First-principles data

Formula  Space group  Case  Functional  Result  measured
ordered InP0.4As0.4Sb0.2  C2  -  HSE06  calculated smallest direct gap 0.659 eV  -
Cs2F5KOSn  I4mm  -2.4% uniaxial strain along [110]  HSE12  calculated smallest direct gap 5.251 eV  -
LaO8Ta2Y  C2  -1% biaxial strain in the (001) plane  r²SCAN  calculated smallest direct gap 4.636 eV  -
As2Ca3PS3Y3  Cm  -  TM  calculated smallest direct gap 1.180 eV  -
ordered Cd0.25Mg0.75Se0.5Te0.5  R3m  -  r²SCAN  calculated smallest direct gap 1.758 eV  -
BiGeI6K  P312  -  PBEsol  calculated smallest direct gap 2.284 eV  -
C4H7BrClNS2  Cc  at 0.5 GPa  B3LYP  calculated smallest direct gap 3.916 eV  -
C10H22  P-1  at 1.5 GPa  r²SCAN+D3(BJ)  calculated smallest direct gap 7.355 eV  -
C26H18Se2  P-1  at 4 GPa  DD-PBE0  calculated smallest direct gap 3.136 eV  -
AuCsSe2  P4/mbm  at 1.5 GPa  HSE12  calculated smallest direct gap 2.422 eV  -
Pb5S3Te3Zn  P3m1  -  GW (G0W0 from r²SCAN)  calculated smallest direct gap 1.319 eV; median energy of the optical transitions 3.068 eV  -
CuCoS2  P63/mmc  -  HSE06  calculated smallest direct gap 2.266 eV  -
Cl4CsK2Tl  P2/m  +1.5% biaxial strain in the (010) plane  PBEsol0  calculated smallest direct gap 5.690 eV; median energy of the optical transitions 10.77 eV  -
C6H7FO3  P1  at 4 GPa  r²SCAN+rVV10  calculated smallest direct gap 5.467 eV  -
SSn  P4/nmm  -  HSEsol  calculated smallest direct gap 0.747 eV  SSn (alpha-SSn, orthorhombic Pnma): smallest direct gap = 1.39 eV (single crystal, 27 K, spectroscopic ellipsometry)
Kr  Fm-3m  -  B3LYP  calculated smallest direct gap 8.817 eV  Kr (solid, Fm-3m): band gap = 11.7 eV
ordered As2S1.5Te1.5  -  2D sheet  HSE06@PBE  calculated smallest direct gap 1.428 eV  -
C2H6N10S2  P-1  -  PBE0-1/3  calculated smallest direct gap 4.801 eV  -
AsSi  R3m  -  rVV10  calculated smallest direct gap 1.034 eV  AsSi (C2/m): band gap = 1.45 eV (powder, diffuse reflectance)
AlGaSSeTe  P1  -  HSE06  calculated smallest direct gap 2.848 eV; median energy of the optical transitions 6.050 eV  -
Hf6N6S2Te  P-31m  -  HSE06  calculated smallest direct gap 1.431 eV; shear modulus (Hill average) 85.80 GPa; Young's modulus (Hill average) 219.8 GPa; elastic constant C11 289.9 GPa; elastic constant C12 139.9 GPa; elastic constant C13 93.71 GPa  -
tetragonal tungsten bronze K2LaNb5O15  P4/mbm  -3.6% biaxial strain in the (001) plane  HSE06  calculated smallest direct gap 3.627 eV; hole mass (harmonic mean over directions) 2.327 m_e  -
ScB3N4  P-43m  -  HSE06  calculated smallest direct gap 4.832 eV; shear modulus (Hill average) 82.23 GPa; Young's modulus (Hill average) 224.8 GPa; elastic constant C11 427.4 GPa; elastic constant C12 208.9 GPa; elastic constant C44 67.91 GPa  -
H4Si  C2/c  -  rev-vdW-DF2  calculated smallest direct gap 6.365 eV  -
ordered GaTe0.5Se0.5  P-3m1  at 4 GPa  r²SCAN+D3(BJ)  calculated smallest direct gap 0.732 eV  GaTe0.5Se0.5 (alloy, monoclinic, C2/m): band gap = 1.8 eV (nanostructure, photoluminescence)
cubic CaSiO3 perovskite  Pm-3m  -  HSE06  calculated smallest direct gap 6.982 eV; shear modulus (Hill average) 169.8 GPa; Young's modulus (Hill average) 413.4 GPa; elastic constant C11 391.2 GPa; elastic constant C12 169.7 GPa; elastic constant C44 226.2 GPa  -
K4Na2SbBi  P-6m2  -2.4% uniaxial strain along [1-100]  evGW0@r²SCAN  calculated smallest direct gap 0.859 eV  -
6H-Ba4O9Ta2  P63/m  -2.4% uniaxial strain along [1-100]  HSE06  calculated smallest direct gap 5.609 eV; energy relative to the unstrained cell 3.577 meV/atom; uniaxial stress, positive in tension -2.526 GPa  -
CO2  Pbcn  at 1.5 GPa  LDA  calculated smallest direct gap 7.364 eV  -
HfZr3S8  C2/m  +5.4% shear strain between [010] and [100]  HSE06@PBE  calculated smallest direct gap 1.936 eV  -
γ-SeO2  Pmc21  -  HSE06+D3(BJ)  calculated smallest direct gap 5.269 eV  -
Au2HgS3SeSi  Cm  -  WC  calculated smallest direct gap 0.640 eV  -